Computed values

Within TPSS, ZrS3 in Cmcm (at 4.5 GPa) (remark: doubtful) is found to have a hole eff. mass (directional harmonic avg.) of 1.490 m0. Measurements on ZrS3 (P21/m) at ambient pressure find a hole mass of 0.49 m_e (along a, nano-ARPES).
Within DFT-LDA, Ca2MnO3 in Immm, no. 71 (+3.6% uniaxial strain along [010], other dimensions held) (remark: doubtful) is found to have a hole eff. mass (directional harmonic avg.) of 5.636 m0.
Within r2SCAN+D3(BJ), monofluorosilane (SiH3F) in P21/c, no. 14 (+0.75% shear strain between [001] and [010]) (remark: doubtful) is found to have a hole eff. mass (directional harmonic avg.) of 2.387 m0.
Within r2SCAN+rVV10, C2H7N3Se2 in P-1, no. 2 (remark: doubtful) is found to have a hole eff. mass (directional harmonic avg.) of 2.691 m0.
Within r2SCAN meta-GGA, LiAs3O8 in C2/m (-3% biaxial strain in the (001) plane) (remark: doubtful) is found to have a hole eff. mass (directional harmonic avg.) of 2.252 m0.
Within r2SCAN+D3(BJ), CI2La2 in P-3m1, no. 164 is found to have a hole eff. mass (directional harmonic avg.) of 1.655 m0, a polycrystalline shear modulus in the Voigt-Reuss-Hill approximation of 15.60 GPa, an aggregate Young's modulus Y (VRH) of 40.07 GPa, an elastic stiffness constant C11 of 80.32 GPa and an elastic stiffness constant C12 of 31.63 GPa.
Ba2O6SZn in R-3m, no. 166 was studied in r2SCAN meta-GGA (remark: doubtful), where its hole eff. mass (directional harmonic avg.) equals 2.349 m0.
Within r2SCAN+D3(BJ), BaCl6Pd in R-3m, no. 166 is found to have a hole eff. mass (directional harmonic avg.) of 1.486 m0.
BiF6NS2 in Cmmm, no. 65 was studied in HSE06+D3 (remark: doubtful: two programs disagree under rev-vdW-DF2), where its hole eff. mass (directional harmonic avg.) equals 1.486 m0.
IrO4Ta in P2/c, no. 13 was studied in r2SCAN meta-GGA, where its hole eff. mass (directional harmonic avg.) equals 1.597 m0.
chalcopyrite BCuSe2 (at 12 GPa) was studied in DFT (PBEsol), where its hole eff. mass (directional harmonic avg.) equals 0.325 m0.
CsCdCO3H in P-6m2 was studied in r2SCAN meta-GGA (remark: doubtful), where its hole eff. mass (directional harmonic avg.) equals 3.751 m0.
orthorhombic beryllium silicon nitride in Pna21, no. 33 (-1.5% biaxial strain in the (010) plane) was studied in TASK, where its hole eff. mass (directional harmonic avg.) equals 0.622 m0.
Within DFT-LDA, Ge3SeTe2 in P3m1, no. 156 is found to have a hole eff. mass (directional harmonic avg.) of 0.065 m0.
Mg2Cd2Se3Te in C2 was studied in r2SCAN meta-GGA, where its hole eff. mass (directional harmonic avg.) equals 0.428 m0, its polycrystalline shear modulus in the Voigt-Reuss-Hill approximation equals 15.77 GPa, its aggregate Young's modulus Y (VRH) equals 42.60 GPa, its Poisson's ratio ν_H in the Hill approximation equals 0.351 and its polycrystalline longitudinal sound velocity equals 3.883 km s⁻¹.
Within r2SCAN meta-GGA, LuF3 in Pmmn (remark: doubtful) is found to have a hole eff. mass (directional harmonic avg.) of 2.001 m0.
Within mBEEF, ordered CdAl1.5Ga0.5Se4 in C2, no. 5 is found to have a hole eff. mass (directional harmonic avg.) of 0.537 m0.
Al4As3CdSbSe in Pm, no. 6 (+0.75% biaxial strain in the (100) plane) was studied in DFT (PBEsol), where its hole eff. mass (directional harmonic avg.) equals 0.264 m0, its elastic strain energy equals 1.074 meV/atom and its mean in-plane stress σ_∥ (positive = tensile) equals 0.957 GPa.
Within r2SCAN meta-GGA, Pb7SSe4Te2 in R-3m, no. 166 (+1.6% uniaxial strain along [11-20], other dimensions held) (remark: doubtful) is found to have a hole eff. mass (directional harmonic avg.) of 0.146 m0.
lanthanum orthotantalate (LaTaO4) in I41/amd, no. 141 was studied in rSCAN (remark: doubtful), where its hole eff. mass (directional harmonic avg.) equals 1.651 m0.
Within mBJ, NaAgGa2Se4 in I-42m (remark: doubtful) is found to have a hole eff. mass (directional harmonic avg.) of 1.183 m0.
Within DFT (PBEsol), AsMgP in Pna21, no. 33 is found to have a hole eff. mass (directional harmonic avg.) of 0.851 m0.
Cd2Ge3O8 in C2/m, no. 12 was studied in DFT (PBEsol) (remark: doubtful), where its hole eff. mass (directional harmonic avg.) equals 1.828 m0.
Within DFT (PBEsol), Ca3STe2 in P-3m1 is found to have a hole eff. mass (directional harmonic avg.) of 0.344 m0, a polycrystalline shear modulus in the Voigt-Reuss-Hill approximation of 29.30 GPa, an aggregate Young's modulus Y (VRH) of 72.51 GPa, an elastic stiffness constant C11 of 81.59 GPa and an elastic stiffness constant C12 of 25.11 GPa.
Within r2SCAN+D3(BJ), C6H10Cl4N4Pd in P-1 (remark: doubtful) is found to have a hole eff. mass (directional harmonic avg.) of 5.385 m0.
C2H4N2Te2 in P21/c, no. 14 was studied in HISS+SOC (remark: doubtful), where its hole eff. mass (directional harmonic avg.) equals 2.039 m0.
Within TASK, gamma-NOTa (remark: doubtful) is found to have a hole eff. mass (directional harmonic avg.) of 1.177 m0.
Within DFT (PBEsol), BeMgMn2Te4 in Cm, no. 8 (+4.5% uniaxial strain along [010]) is found to have a hole eff. mass (directional harmonic avg.) of 1.129 m0, a maximum local spin moment of 4.135 μB, an elastic strain energy of 6.560 meV/atom and a σ_uniaxial (tensile > 0) of 1.641 GPa.
CdHLiSe in R-3m, no. 166 (on the lattice of LiZnSeH) was studied in TASK, where its hole eff. mass (directional harmonic avg.) equals 0.702 m0.
ordered Cd0.5Hg0.5Se0.75S0.25 in Pm, no. 6 was studied in r2SCAN meta-GGA (remark: doubtful: the gap is so narrow that the bands may be inverted), where its hole eff. mass (directional harmonic avg.) equals 0.075 m0.
Within PBEsol+D3(BJ), LiNbO3-type zinc tin trioxide (remark: doubtful) is found to have a hole eff. mass (directional harmonic avg.) of 2.633 m0.
A sheet of CdCl2 was studied in DFT-LDA (remark: doubtful), where its hole eff. mass (directional harmonic avg.) equals 1.057 m0.